Simulation summary

compound & space group & system & functional & result & experiment \\
\hline
Ba2CoMoO6 & Fm-3m & - & LDA & near-Fermi-level density of states (DOS, window half-width ≈ 0.2 eV) 0.452 states/eV per atom; degree of spin polarisation around E$_{F}$ -99.81 %; max. atomic spin moment m$_{s}$ 2.579 μ_B & ordered moment 2 μB (for Co, 4 K, neutron diffraction) \\
orthorhombic CoCrFeNi & Pmm2, orthorhombic & - & PBEsol & near-Fermi-level density of states (DOS, window half-width ≈ 0.2 eV) 0.975 states/eV per atom; avg. Fermi velocity v$_{F}$ 2.729 10⁵ m/s; degree of spin polarisation around E$_{F}$ -3.62 %; max. atomic spin moment m$_{s}$ 2.133 μ_B & - \\
ReSSe & - & 2D slab & PBE & near-Fermi-level density of states (DOS, window half-width ≈ 0.2 eV) 0.301 states/eV per atom & - \\
tetragonal Mn$_{5}$Ni$_{4}$Pt & P4/mmm, tetragonal & - & PBEsol & near-Fermi-level density of states (DOS, window half-width ≈ 0.2 eV) 0.682 states/eV per atom; degree of spin polarisation around E$_{F}$ -44.34 %; max. atomic spin moment m$_{s}$ 3.510 μ_B & - \\
HfMoCN & P3m1 & +1.5% biaxial strain in the (0001) plane & WC & near-Fermi-level density of states (DOS, window half-width ≈ 0.2 eV) 0.417 states/eV per atom; avg. Fermi velocity v$_{F}$ 3.859 10⁵ m/s; strain energy E$_{s}$ 9.813 meV atom⁻¹; average in-plane normal stress (+ tensile, − compressive) 8.766 GPa & - \\
cubic CoPt & Pm$\bar{3}$m, cubic & - & RPBE & near-Fermi-level density of states (DOS, window half-width ≈ 0.2 eV) 1.622 states/eV per atom; degree of spin polarisation around E$_{F}$ -87.75 %; max. atomic spin moment m$_{s}$ 2.020 μ_B & CoPt (P4/mmm): ordered moment 1.7 μB (for Co, on a powder) \\
hexagonal INbP & P$\bar{6}$m2, hexagonal & (0001) in-plane biaxial strain of +1% & r2SCAN+rVV10 & near-Fermi-level density of states (DOS, window half-width ≈ 0.2 eV) 0.972 states/eV per atom & - \\
orthorhombic Hf$_{3}$Zr & Pmm2, orthorhombic & under an applied pressure of 0.5 GPa & LDA & near-Fermi-level density of states (DOS, window half-width ≈ 0.2 eV) 0.828 states/eV per atom; avg. Fermi velocity v$_{F}$ 3.202 10⁵ m/s & - \\